First-principles data

Q: What does HSE06 hybrid DFT give for a (001) film of Sc2InN3 (about 10 Å thick ({110} on the underlying cubic axes))?
A: The calculated minimum direct energy gap is 1.625 eV.

Task: estimate the HSE06@PBE result for NbN (I41md).
Answer: calculated minimum direct energy gap 1.226 eV

Task: estimate the GLLB-SC result for ordered As₂S₁.₅Se₁.₅ (Cm).
Answer: calculated minimum direct energy gap 1.453 eV

Task: estimate the HSE06@PBE result for a sheet of MgPb3O4 (I4mm) (2 layers).
Answer: calculated minimum direct energy gap 3.603 eV

Q: What does PBEsol+D3(BJ) give for a 2D slab of Sn₂GeSe₆ (C2/m) (1-layer)?
A: The calculated minimum direct energy gap is 0.312 eV.

Q: What does DFT-LDA give for GeI₂ (R-3m)?
A: The calculated minimum direct energy gap is 1.779 eV.
Experiment gives GeI2 (P-3m1) a band gap of 2.59 eV (optical measurement).

Q: What does DFT-LDA give for Ga₃PSb₂ (Imm2) (remark: doubtful: the gap is so narrow that the bands may be crossed or inverted)?
A: The calculated minimum direct energy gap is 0.048 eV.

Q: What does r2SCAN meta-GGA give for the (100) surface of Ga5As2Sb3 (Imm2) (4.2 Å film)?
A: The calculated minimum direct energy gap is 1.603 eV.

Q: What does HSE06@PBE give for BaGeF₆ (11-20) (R-3m) (slab thickness = 11.2 Å)?
A: The calculated minimum direct energy gap is 7.880 eV.

Q: What does DFT-LDA give for a slab cut parallel to the (100) plane of magnesium zinc telluride (MgZn₂Te₃) (t_film ≈ 11 Å, surface ∥ parent {110}_cubic, outermost Te → Se)?
A: The calculated minimum direct energy gap is 1.653 eV.

Task: estimate the HSE06@PBE result for a 2D slab of ordered Hf₀.₅Zr₀.₅SSe (C2/m) (2-layer).
Answer: calculated minimum direct energy gap 1.302 eV

Task: estimate the HSE06@PBE result for the (100) surface of Ga3As2Sb (C2) (12.4 Å film).
Answer: calculated minimum direct energy gap 1.282 eV